1. CaHCl (P63/mmc): DFT-PBE mass density 2.427 g cm⁻³, average nearest-neighbour interatomic distance 2.487 Å, unit-cell edge length a 3.847 Å, unit-cell parameter c 8.171 Å, mean bond length between the Cl site and its 12 nearest neighbours 3.018 Å [expt.: CaHCl (PbClF type, P4/nmm): density 2.45 g/cm³ (298 K)]
2. fluorite-type CoSi2 (Fm-3m), at 15 GPa: DFT-PBE mean atomic volume 12.0 Å³ per atom [expt.: CoSi2 (Fm-3m) at ambient pressure: volume 12.87 Å³/atom (diffraction)]
3. orthorhombic Al2 As2 Bi1 In2 Sb1 (Pmm2, #25), -1% uniaxial strain along [010]: DFT (LDA) energy relative to the unstrained structure 0.696 meV per atom, σ_uniaxial (tensile > 0) -0.744 GPa
4. NaTl-type LiGa: DFT (LDA) lowest zone-center optical phonon frequency (negative if imaginary) 188.1 cm^-1